Formula & Space group & Case & Functional & Remark & Result & experimental value \\
\hline
α-PbO2-type magnesium dihydride & - & - & TPSS & - & hole mass (harmonic mean over directions) 1.191 m_e & - \\
Ir₃Co₅ & Cmm2 & - & DFT (PBE) & - & net magnetic moment 0.90 μB per atom & - \\
Tl₃NbS₂Se₂ & Fmm2 & -3.6% biaxial strain in the (001) plane & DFT (PBEsol) & - & lattice constant a 10.08 Å; lattice constant b 10.84 Å; lattice constant c 7.913 Å; density 7.133 g/cm³; mean distance to the nearest neighbour 2.572 Å; shortest distance from Tl to its first shell of neighbours 2.968 Å & - \\
AlCu & R-3m & +0.5% biaxial strain in the (10-10) plane & DFT (r2SCAN) & - & density of states within about 0.2 eV of the Fermi level 0.297 states/eV per atom & - \\
TiTaWSi₆ & P2 & -3% uniaxial strain along [001] & PET-OMat-S (machine-learned potential) & - & energy relative to the unstrained cell 14.16 meV/atom; uniaxial stress, positive in tension -11.04 GPa & - \\
trigonal Te & P3121 & -2.4% biaxial strain in the (0001) plane & r²SCAN+D3(BJ) & - & energy relative to the unstrained cell 3.781 meV/atom; mean in-plane stress, positive in tension -0.731 GPa & - \\
ordered Hf₀.₂Zr₀.₈O₂ & I4/m & - & DFT (PBEsol) & - & computed band gap 3.37 eV & - \\
SrZn₂Sb₂ & P-3m1 & at 6 GPa & DFT (PBEsol) & - & lattice constant a 4.341 Å; lattice constant c 7.297 Å; density 6.439 g/cm³; mean distance to the nearest neighbour 2.723 Å; shortest distance from Zn to its first shell of neighbours 2.612 Å; longest distance from Zn to its first shell of neighbours 2.693 Å & SrZn2Sb2 (P-3m1) at ambient pressure: a = 4.503, c = 7.721 Å (polycrystal) \\
ordered Mg₀.₂₅Zn₀.₇₅O & Cm & +4.5% biaxial strain in the (001) plane & PW91 & - & mean electron effective mass 0.19 electron masses & - \\
ZrTiCrN₃ & P3m1 & - & DFT (LDA) & not the ground state & density of states within about 0.2 eV of the Fermi level 0.416 states/eV per atom; spin polarisation near the Fermi level 6.09 %; largest spin moment on one atom 1.855 μB & - \\
α-ditantalum carbide & P-3m1 & -2% biaxial strain in the (0001) plane & DFT (PBEsol) & - & density of states within about 0.2 eV of the Fermi level 0.221 states/eV per atom; energy relative to the unstrained cell 21.11 meV/atom; mean in-plane stress, positive in tension -12.32 GPa & - \\
Al₂GaN₃ & P3m1 & - & DFT (PBEsol) & - & lowest optical phonon at the zone centre (negative if imaginary) 90.87 cm⁻¹; mean electronic relative permittivity 4.965; long-wavelength refractive index (mean over directions) 2.228; birefringence (extraordinary less ordinary index) 0.042 & Al2GaN3 (alloy, P63mc): refractive index 2.174 (film, in the basal plane, prism coupling at 632.8 nm) \\
B1 tantalum(IV) carbide & - & +3% uniaxial strain along [001], other dimensions held & PET-MAD-S 1.6 (machine-learned potential) & - & energy relative to the unstrained cell 16.90 meV/atom; uniaxial stress, positive in tension 15.43 GPa & - \\
ordered HgS₀.₈Se₀.₂ & R3m & - & DFT (PBEsol) & - & density 7.669 g/cm³; mean distance to the nearest neighbour 2.560 Å; lattice constant a 4.198 Å; lattice constant c 51.50 Å; mean distance from the Hg site to its 4 nearest neighbours 2.573 Å & - \\
Fe3Ir4Ni2Si3 & P-3m1 & - & MACE-MPA-0 (machine-learned potential) & - & volume 12.8 Å³ per atom & - \\
trimagnesium diantimonide & Pn-3m & - & PBE+D3 & - & computed smallest direct gap 0.422 eV & - \\
AuCuSn₈ & C222 & - & DFT (PBEsol) & - & formation energy -0.07 eV per atom & - \\
Sc₂Pd₃Al₃ & P-4m2 & +0.75% biaxial strain in the (001) plane & DFT (PBEsol) & - & density of states within about 0.2 eV of the Fermi level 0.749 states/eV per atom; energy relative to the unstrained cell 0.917 meV/atom; mean in-plane stress, positive in tension 1.087 GPa & - \\
LaOCl & P4/nmm & - & AM05 & - & volume 19.2 Å³ per atom & volume 19.46 Å³/atom (diffraction) \\
Ta5W2C7 & R-3m & +2% uniaxial strain along [1-100], other dimensions held & DFT (r2SCAN) & - & mean distance to the nearest neighbour 2.208 Å; shortest distance from C to its first shell of neighbours 2.157 Å; longest distance from C to its first shell of neighbours 2.307 Å & - \\
ordered Si₀.₅Ge₀.₅ & P6₃/mmc & - & DFT (PBE) & doubtful: it includes the strain energy of another functional's geometry & formation energy 0.35 eV per atom & - \\
EuCo9Au4 & I4/mcm & - & PBE+U & - & net magnetic moment 0.61 μB per atom & - \\
cesium silicofluoride & Fm-3m & - & DFT (PBEsol) & - & static dielectric constant 5.7 & - \\
Fe₂Co₃Pd₃ & R-3m & - & DFT (PBEsol) & - & net magnetic moment 1.49 μB per atom & - \\